formula & space group & method & remark & result & measured \\
\hline
ThCoCu4 & Cmmm & r2SCAN & - & maximum atomic magnetic moment μ_max 1.51 μ_B; magnetization 0.00 T; abs(P(EF)) 0.0 %; energy gain of the FM state over the most stable alternative spin configuration -48 meV per magnetic atom & - \\
MoMnSi & Amm2 & r2SCAN & - & maximum atomic magnetic moment μ_max 2.33 μ_B; magnetization 0.00 T; abs(P(EF)) 0.0 %; energy gain of the FM state over the most stable alternative spin configuration -36 meV per magnetic atom & - \\
MnOs2O6 & P321 & r2SCAN & - & maximum atomic magnetic moment μ_max 3.71 μ_B; magnetization 0.12 T; abs(P(EF)) 100 %; energy gain of the FM state over the most stable alternative spin configuration -69 meV per magnetic atom & - \\
RbCoF4 & P4/mmm & r2SCAN+U & - & maximum atomic magnetic moment μ_max 3.09 μ_B; magnetization 0.00 T; energy gain of the FM state over the most stable alternative spin configuration -140 meV per magnetic atom & - \\
BaFeTeO6 & C2/c & r2SCAN+U & the magnetic order is undecided & maximum atomic magnetic moment μ_max 3.42 μ_B; magnetization 0.35 T; energy gain of the FM state over the most stable alternative spin configuration 0.0 meV per magnetic atom & - \\
Sc2V7O10 & P1 & r2SCAN+U & - & maximum atomic magnetic moment μ_max 2.17 μ_B; magnetization 0.00 T; energy gain of the FM state over the most stable alternative spin configuration -262 meV per magnetic atom & - \\
URhGe & P-62m & r2SCAN & - & maximum atomic magnetic moment μ_max 2.09 μ_B; magnetization 0.46 T; abs(P(EF)) 74 %; energy gain of the FM state over the most stable alternative spin configuration 15 meV per magnetic atom & URhGe (Pnma): saturation moment per atom = 0.13 μB (ordered moment, per U); URhGe (orthorhombic TiNiSi type, Pnma): ordered moment = 0.4 μB (for U) \\
FeReO5 & C2/c & r2SCAN+U & - & maximum atomic magnetic moment μ_max 3.68 μ_B; magnetization 0.00 T; energy gain of the FM state over the most stable alternative spin configuration -227 meV per magnetic atom & - \\
La2NiMnO6 & P21/c & r2SCAN+U & - & maximum atomic magnetic moment μ_max 2.73 μ_B; magnetization 0.50 T; energy gain of the FM state over the most stable alternative spin configuration 13 meV per magnetic atom & saturation moment per atom = 0.42 μB (polycrystal, magnetization at 5 K); La2NiMnO6 (double perovskite): ordered moment = 3 μB (ceramic, for Mn, neutron diffraction) \\
Mn2Fe2PdZn & P4/nmm & r2SCAN & - & maximum atomic magnetic moment μ_max 3.86 μ_B; magnetization 0.00 T; abs(P(EF)) 0.0 %; energy gain of the FM state over the most stable alternative spin configuration -140 meV per magnetic atom & - \\
Li2MnTe2 & P-42m & r2SCAN & - & maximum atomic magnetic moment μ_max 4.33 μ_B; magnetization 0.00 T; energy gain of the FM state over the most stable alternative spin configuration -79.5 meV per magnetic atom & - \\
Cs6HgBi2 & Fm-3m & PBE & - & maximum atomic magnetic moment μ_max 0.26 μ_B; magnetization 0.03 T; abs(P(EF)) 32 %; energy gain of the FM state over the most stable alternative spin configuration 13 meV per magnetic atom & - \\